Calculated properties

* ceria (CeO2) (Fm-3m), P = 2.5 GPa: DFT-r2SCAN mean atomic volume 13 Å³/atom [measured: CeO2 (Fm-3m) at ambient pressure: volume 13.19 Å³/atom (295 K, diffraction)]
* calcium fluoride (Fm-3m): PBE0@PBE calculated bandgap 10.3 eV [measured: band gap 12.0 eV]
* Ca2ZnP2 (I4/mmm): DFT-PBEsol ΔH_f -0.8 eV/atom
* LiC (Immm), -0.8% biaxial strain in the (001) plane: PET-OMAD-S+D3(BJ) (machine-learned potential) elastic strain energy 0.583 meV per atom, direction-averaged in-plane stress σ_ip (positive for tension) -1.097 GPa